Task: estimate the r²SCAN result for InNb₂C MAX phase ((11-20) in-plane biaxial strain of +1.5%).
Answer: computed band gap 0.00 eV
In experiments on unstrained InNb2C (P63/mmc), the band gap is 0 eV (a metal, no gap).

Task: estimate the GLLB-SC result for a sheet of WMoTe4 (+0.8% biaxial strain in its plane) (remark: doubtful: the k-points may have missed a band edge, or a crossing of bands).
Answer: computed band gap 1.36 eV

Q: What does SCAN give for GeSi₄C₄Sn (P3m1, no. 156) ((10-10) in-plane biaxial strain of +2%)?
A: The computed band gap is 0.00 eV.

Q: What does PBE0@PBE give for beta-PtI₂ (under +4.5% shear between [100] and [010])?
A: The computed band gap is 2.34 eV.

Q: What does LDA give for MoSeS (P-6m2, no. 187)?
A: The computed band gap is 0.36 eV.
In experiments on MoSeS (P3m1), the optical gap is 1.68 eV (film, 1 layer, photoluminescence).

Task: estimate the WC result for MgTiO3 (Pm-3m).
Answer: computed band gap 1.74 eV
Measurements on MgTiO3 (R-3) find a band gap of 3.7 eV (298 K).

Task: estimate the GGA-PBE result for MoZr₃N₄ (Cmmm, no. 65) (at 12 GPa).
Answer: computed band gap 0.00 eV

Q: What does r²SCAN give for Sc₂BN₃ (P6₃mc, no. 186)?
A: The computed band gap is 2.39 eV.

Task: estimate the GGA-PBE result for L10 CoPt (P4/mmm) (spins alternating (100) planes).
Answer: computed band gap 0.00 eV
Experimentally, CoPt (phase not stated) has a band gap of 0 eV (metallic, no gap).

Task: estimate the r²SCAN result for Ru2Co2CuAl3 (P2/m).
Answer: computed band gap 0.00 eV

Task: estimate the GGA-PBEsol result for BAlNSb (Pmm2, no. 25).
Answer: computed band gap 0.00 eV

Task: estimate the GGA-PBEsol result for Zn₂CdMgS₄ (P3m1, no. 156) (+1% biaxial strain in (0001), no Poisson relaxation).
Answer: computed band gap 1.74 eV

Q: What does GGA-PBEsol give for a free-standing 2D crystal of ordered W₀.₅Mo₀.₅Se₂?
A: The computed band gap is 1.55 eV.

Q: What does r²SCAN give for AlGaInSb₃ (P3m1, no. 156)?
A: The computed band gap is 0.22 eV.

Task: estimate the GGA-PBEsol result for proustite Ag₃AsS₃ (uniaxial ε_[0001] = +3%, ε⊥ = 0).
Answer: computed band gap 0.90 eV
In experiments on unstrained Ag3AsS3 (R3c), the band gap is 2.0 eV (approximate).

Task: estimate the r²SCAN result for MgO (P4₂/mnm, no. 136).
Answer: computed band gap 4.12 eV
As measured, MgO (Fm-3m) has a band gap of 7.8 eV (direct).